DFT results

Al3GaSe6 (Cm), +1.5% biaxial strain in the (001) plane
functional: MGGAC
calculated band gap: 3.15 eV

CuBS2 (I-42d)
functional: DD-r2SCANH
calculated band gap: 2.72 eV
measured: optical gap 3.61 eV (at an unstated temperature, by diffuse reflectance, on a powder)

Cr3Zn3O8 (R-3m), spins up-up-down
functional: r2SCAN meta-GGA
calculated band gap: 0.00 eV

Ru4NiAl5 (C2/m), +3% uniaxial strain along [010]
functional: HSE06 hybrid DFT
calculated band gap: 0.00 eV

H2TeNF5 (P21)
functional: M05
calculated band gap: 5.49 eV

Mn4Pd8MgGaBi2 (C2/m)
functional: HSE06 hybrid DFT
calculated band gap: 0.00 eV

Sb2Se3, sheet
functional: HSE06@PBE
calculated band gap: 1.28 eV

HgCu5 (P-62m)
functional: HISS
calculated band gap: 0.00 eV